Simulation summary

Within HSE, Cs₂Au₂Zn₂TeSe₃ [Cm, no. 8] is found to have a highest zone-centre vibration of the computed cell of 226.7 cm⁻¹ and an energy of mixing from CsAuZnSe2 and CsAuZnTe2 in the Cmme structure of 3.522 meV/atom.

MgScIrCu [F4̄3m, no. 216] was studied in GGA-PBEsol, where its elastic constant C44 equals 68.67 GPa, its Drude plasma energy (mean over directions) equals 5.382 eV, its resistivity times mean free path, ρλ (mean over directions) equals 10.57 10⁻¹⁶ Ω m², its Poisson's ratio (Hill average) equals 0.352, its longitudinal speed of sound in a polycrystal equals 4.557 km/s and its transverse speed of sound in a polycrystal equals 2.176 km/s.

SrMgAg2Si2 [P-3m1] was studied in PET-OMat-S (machine-learned potential), where its elastic constant C44 equals 22.08 GPa, its Poisson's ratio (Hill average) equals 0.307, its longitudinal speed of sound in a polycrystal equals 4.320 km/s, its transverse speed of sound in a polycrystal equals 2.280 km/s and its elastic Debye temperature equals 274.5 K.

Within rVV10, α-molybdenum(IV) telluride (+2% uniaxial deformation along [0001]) is found to have a calculated smallest direct gap of 0.961 eV. In experiments on unstrained MoTe2 (P63/mmc), the smallest direct gap is 1.03 eV (room-temperature photoluminescence).

Mg₂SeTe [P3m1, no. 156] (-1.5% (0001) biaxial strain, out-of-plane dimension fixed) was studied in BLYP+D3(BJ), where its energy relative to the unstrained cell equals 4.477 meV/atom and its mean in-plane stress, positive in tension equals -1.741 GPa.

Within DFT-LDA, Sc₂ZrIn [Pmmm, no. 47] (remark: doubtful: the average over energy may be far from the value at the Fermi level itself, and can even change the other way) is found to have a density of states within about 0.2 eV of the Fermi level of 1.136 states/eV per atom.

Within DFT-LDA, CsKRb₃F₅ [Cm, no. 8] (remark: doubtful: it includes the strain energy of another functional's geometry) is found to have a formation energy of -2.9 eV/atom.

Mg₃Zn₂S₃Se₂ [R3m, no. 160] was studied in GGA-PBEsol, where its lowest optical phonon at the zone centre (negative if imaginary) equals 32.19 cm⁻¹, its mean electronic relative permittivity equals 5.271, its long-wavelength refractive index (mean over directions) equals 2.296 and its birefringence (extraordinary less ordinary index) equals -0.081.